DFT results

Mg2Y2Rh4SnSi3 (C2/m), P-1 order with 46% unlike pairs
functional: PBEsol
density of states within about 0.4 eV of the Fermi level: 0.457 states/eV per atom
energy relative to the Cm order: -7.307 meV/atom

Fr5BrClI3 (P1), P1 order with 40% unlike pairs
functional: PBEsol
formation energy: -1.70 eV/atom

ordered ScSe0.2S0.8 (Immm, orthorhombic), uniaxial [100] strain of -1.5%
functional: HSE06
volume: 17.9 Å³/atom

Bi2Sn3Sb6 (R3m, rhombohedral), P = 2 GPa
functional: r2SCAN
volume: 29.7 Å³/atom

Cr2ZrTiN4 (C2/m), spins parallel
functional: r2SCAN
net magnetic moment: 0.51 μB/atom

Hf6MoCu (Pmmm, orthorhombic)
functional: BEEF-vdW
density of states within about 0.2 eV of the Fermi level: 1.084 states/eV per atom

Sr2GaTaO6 (I4/m, tetragonal)
functional: r2SCAN
formation energy: -3.08 eV/atom

Pb3Si2O7 (R-3c)
functional: SevenNet-0 (machine-learned potential)
volume: 17.2 Å³/atom
measured: volume = 15.90 Å³/atom (diffraction)

wurtzite ZnTe (P63mc), -0.8% biaxial strain in the (10-10) plane
functional: N12
volume: 27.9 Å³/atom
measured: unstrained ZnTe (P63mc): volume = 27.59 Å³/atom (diffraction)

VFeCoNi (Pmmm)
functional: PBEsol
remark: doubtful
net magnetic moment: 0.44 μB/atom

ordered PtS1.5Te0.5 (P3m1, trigonal)
functional: r2SCAN+rVV10
volume: 20.3 Å³/atom

TaTiMn4B2 (Amm2, orthorhombic), +2.4% strain along the [100] axis, no transverse cell relaxation
functional: r2SCAN
remark: doubtful
density of states within about 0.2 eV of the Fermi level: 0.591 states/eV per atom
spin polarisation near the Fermi level: -6.80 %
largest spin moment on one atom: 2.672 μB
energy relative to the unstrained cell: 6.488 meV/atom
uniaxial stress, positive in tension: 7.409 GPa

K5HBr4 (R-3m, rhombohedral)
functional: PBEsol
hole mass (harmonic mean over directions): 5.507 m_e

NbAg8 (I4/mmm)
functional: PBEsol
volume: 16.8 Å³/atom

Cs2HfCl4Br2 (C2/m)
functional: PET-OMat-S (machine-learned potential)
formation energy: -2.08 eV/atom

TiVMo2O6 (R3, rhombohedral), uniaxial [0001] strain of +1%
functional: r2SCAN
lattice constant a: 4.876 Å
lattice constant c: 15.30 Å
density: 6.115 g/cm³
mean distance to the nearest neighbour: 2.004 Å
shortest distance from Ti to its first shell of neighbours: 1.968 Å
longest distance from Ti to its first shell of neighbours: 2.109 Å